Within r2SCAN+rVV10, rhombohedral LaAg3Sb2S6 (No. 146) is found to have a formation energy from the elements of -0.62 eV per atom.
Within r2SCAN, tetragonal ZnBeTe2 (No. 115) is found to have a formation energy from the elements of -0.50 eV per atom.
Within r2SCAN+rVV10, orthorhombic Mg4As2O (No. 62) is found to have a formation energy from the elements of -1.32 eV per atom.
Within r2SCAN, orthorhombic BaV2O6 (No. 26) is found to have a formation energy from the elements of -2.81 eV per atom. When BaV2O6 (C222) is measured, the formation enthalpy is -2282 kJ/mol, or -2.6279 eV/atom (298 K).
trigonal ordered PdTe1.5S0.5 (No. 164) was studied in r2SCAN+rVV10, where its formation energy from the elements equals -0.27 eV per atom.
monoclinic Ni2Pd3 (No. 15) was studied in r2SCAN, where its formation energy from the elements equals 0.03 eV per atom.
alpha-GaO(OH) was studied in r2SCAN, where its formation energy from the elements equals -1.72 eV per atom. Measurements on it find a formation enthalpy of -705.1 kJ/mol (powder, from solubility measurements and heat-capacity entropy).
orthorhombic AcHfPS2 (No. 62) was studied in rev-vdW-DF2, where its formation energy from the elements equals -1.70 eV per atom.
Within r2SCAN+rVV10, CuIn5Al4F30 (P-1) is found to have a formation energy from the elements of -3.15 eV per atom.
tetragonal Cs2SnF4 (No. 139) was studied in r2SCAN, where its formation energy from the elements equals -2.66 eV per atom.
Within r2SCAN, hexagonal AlTa2N3 (No. 194) is found to have a formation energy from the elements of -1.37 eV per atom.
Within r2SCAN+rVV10, LiCa3AlAs2Se2 (P2/m) is found to have a formation energy from the elements of -1.62 eV per atom.
trigonal WMo2Se2S12 (No. 149) was studied in HSE06+D3, where its formation energy from the elements equals -0.44 eV per atom.
Within r2SCAN, NaRh6In5 (C2/m) is found to have a formation energy from the elements of -0.43 eV per atom.
hexagonal Pt3Tl2Ga (No. 191) was studied in r2SCAN, where its formation energy from the elements equals -0.36 eV per atom.
orthorhombic SiOS (No. 62) was studied in rev-vdW-DF2, where its formation energy from the elements equals -1.73 eV per atom.
Tl4Pb8Bi4HTe16 (I4mm) (no spin) was studied in r2SCAN, where its formation energy from the elements equals -0.32 eV per atom.
cubic Hf6PtCd (No. 210) was studied in r2SCAN, where its formation energy from the elements equals -0.28 eV per atom.
Within r2SCAN+rVV10, tetragonal CsTl3F4 (No. 129) is found to have a formation energy from the elements of -2.10 eV per atom.
Zn3(BO3)2 (Pnnm) was studied in r2SCAN, where its formation energy from the elements equals -2.04 eV per atom.
orthorhombic CaPtIn4 (No. 63) was studied in r2SCAN, where its formation energy from the elements equals -0.59 eV per atom.
orthorhombic Ta5Ni13Pd2 (No. 59) was studied in r2SCAN, where its formation energy from the elements equals -0.33 eV per atom.
Within r2SCAN+rVV10, tetragonal KNdCl4 (No. 141) is found to have a formation energy from the elements of -2.56 eV per atom.
NaSc2S3 (P63/mmc) was studied in r2SCAN, where its formation energy from the elements equals -2.04 eV per atom.